Crystal; Space group; Case; Theory; Remark; Result; lab value
GaAsS4; No. 82; fixed InAsS4 cell; DFT-HSE06; -; calculated smallest direct gap 3.286 eV; -
Cs2ZrBr5I; No. 107; ε_biax = +0.8% in the (100) plane; DFT-HSE06; -; calculated smallest direct gap 3.410 eV; -
C; Fd-3m; -2.4% uniaxial strain along [111]; DFT-HSE06; -; calculated smallest direct gap 6.776 eV; unstrained C (Fd-3m): smallest direct gap = 7.3 eV (ultraviolet reflectance with Kramers-Kronig analysis)
MgAl2O4 spinel; No. 227; uniaxially strained by -1.2% along [111]; r2SCAN+D3(BJ); -; calculated smallest direct gap 6.290 eV; -
CuBOSe; No. 9; -; DFT-HSE06; -; calculated smallest direct gap 2.686 eV; -
NaTaN2; No. 122; -; MS-B86bl; -; calculated smallest direct gap 3.078 eV; -
RbSnSb; No. 160; fixed RbSnAs cell; PBEsol+D3(BJ); -; calculated smallest direct gap 1.031 eV; -
Al2NP; No. 156; at 7.5 GPa; DFT-HSE06; -; calculated smallest direct gap 0.346 eV; -
LiCuAl2Se4; No. 82; -; WC; -; calculated smallest direct gap 1.641 eV; -
KBaP; F-43m; -; SCAN; -; calculated smallest direct gap 1.558 eV; -
Zn2Ga3AlO8; No. 166; (0001)-plane biaxial strain: +3%, cell clamped out of plane; DFT-HSE06; -; calculated smallest direct gap 4.254 eV; -
YAlO3; R-3; -; DD-RSH-CAM; -; calculated smallest direct gap 8.211 eV; -
AgAl3As2Se2; No. 115; -; v2-sregTM; -; calculated smallest direct gap 1.479 eV; -
CsMgCl3; No. 221; fixed CsCdCl3 cell; evGW0@r2SCAN; -; calculated smallest direct gap 7.287 eV; unstrained CsMgCl3 (P63/mmc): band gap = 8.5 eV
FrScO2; I-42d; -; r2SCAN0; -; calculated smallest direct gap 5.813 eV; -
AlGeP; P3m1; on the lattice of AlSiP; DFT-PBEsol; -; calculated smallest direct gap 1.180 eV; -
In3GaP3As; Pm; -2.25% biaxial strain in the (001) plane; r2SCAN50; -; calculated smallest direct gap 3.557 eV; -
MgZrIrIn; No. 216; +3% uniaxial deformation along [110], cell otherwise fixed; DFT-HSE06; -; calculated smallest direct gap 1.732 eV; -
Ca2LaTaO6; No. 148; -; DFT-HSE06; -; calculated smallest direct gap 5.579 eV; -
InGa3As4; Pmm2; +0.5% biaxial strain in the (010) plane; HISS; -; "calculated smallest direct gap 1.392 eV; energy relative to the unstrained cell 0.604 meV/atom; mean in-plane stress, positive in tension 0.810 GPa"; In0.25Ga0.75As (alloy, F-43m): band gap = 1.18 eV (film, strained on GaAs, optical measurement)
B3N2P; No. 119; -2.4% uniaxial deformation along [110], cell otherwise fixed; DFT-PBEsol; -; calculated smallest direct gap 1.339 eV; -
SrThBr6; No. 148; -; r2SCAN0; -; calculated smallest direct gap 6.678 eV; -
CuHgTlTe3; No. 8; -; B3PW91; doubtful: the k-mesh, or the interpolation on it, may be too coarse; calculated smallest direct gap 0.196 eV; -
NaPbIrH6; P3m1; -; DFT-HSE06; -; calculated smallest direct gap 3.292 eV; -
Al2S2Te; No. 109; fixed Ga2S2Te cell; TASK; -; calculated smallest direct gap 3.970 eV; -
chalcopyrite CuGaSe2; No. 122; ε_biax = +0.5% in the (100) plane; HISS; -; "calculated smallest direct gap 1.950 eV; energy relative to the unstrained cell 0.313 meV/atom; mean in-plane stress, positive in tension 0.458 GPa"; unstrained CuGaSe2 (chalcopyrite, I-42d): band gap = 1.68 eV
Zn2Cd2SeS3; No. 1; -; DD-r2SCANH; -; calculated smallest direct gap 2.578 eV; -
orthorhombic CsSnBr3; No. 62; -; DFT-HSE06; -; calculated smallest direct gap 3.393 eV; -
1T-HfSe2; No. 164; uniaxially strained by -0.5% along [11-20]; CAM-B3LYP; -; calculated smallest direct gap 4.763 eV; unstrained HfSe2 (1T, P-3m1): smallest direct gap = 2.02 eV (reflectivity)
Ca4N2ClI; No. 166; ε_biax = +2.4% in the (11-20) plane; DFT-PBEsol; -; calculated smallest direct gap 2.237 eV; -
HfZrGe2O8; I-4m2; +0.8% biaxial strain in the (100) plane; DFT-HSE06; -; calculated smallest direct gap 6.182 eV; -
Sc3AlN4; No. 139; -; r2SCANh; -; calculated smallest direct gap 1.386 eV; -